DFT results

| Compound | Symmetry | Case | measured | Method | Result |
|---|---|---|---|---|---|
| Ce15B8N25 | R-3c | - | a = 14.5, c = 21.155 Å (diffraction) | GGA-PBEsol | length of lattice vector a 13.952 angstrom; lattice constant c 20.646 angstrom |
| gallium antimonide (GaSb) | - | - | a = 6.096 Å (300 K) | MS2 | length of lattice vector a 6.130 angstrom |
| YAl2 | Fd-3m | - | a = 7.863 Å (powder XRD) | revPBE+D3 | length of lattice vector a 7.745 angstrom |
| spinel iron chromium sulfide | Fd-3m, cubic | - | a = 9.966 Å (daubreeite, spinel type, 298 K, X-ray diffraction) | LAK | length of lattice vector a 10.144 angstrom |
| zinc(II) selenide (ZnSe) | - | - | band gap 2.7 eV (p-type) | HSE06+D3 | computed bandgap 2.53 eV |
| BLiO3Sr | P21/c, monoclinic | geometry optimized with r2SCAN | BLiO3Sr (P21/c): optical gap 5.81 eV (powder, sol-gel phosphor host, Gd-doped samples studied, diffuse reflectance) | r²SCAN with spin-orbit coupling | computed bandgap 5.16 eV |
| L21 Pd2SnTi | - | - | - | BEEF-vdW | V/N 17.2 Å3/atom |
| BeAl2O4 | Pnma | - | bulk modulus 242 GPa | PBE0 | compression modulus 238 GPa |
| InPS4 | I-4, tetragonal | geometry optimized with r2SCAN | band gap 3.44 eV | HSE06 with spin-orbit coupling | computed bandgap 3.50 eV |
| zinc-blende CdTe | F-43m | - | volume 34.01 Å³/atom (diffraction) | HSE | V/N 35.4 Å3/atom |
| T1-pentamolybdenum trisilicide | - | - | formation enthalpy -67 kcal/mol, or -0.363 eV/atom (T1 tetragonal) | r²SCANh | enthalpy of formation -0.41 eV/atom |
| Ga4Mn | Im-3m, cubic | - | ordered moment 0.8 μB (for Mn, at 1.5 K, by neutron powder diffraction, on a polycrystal) | LAK | spin moment per Mn atom 2.59 μB |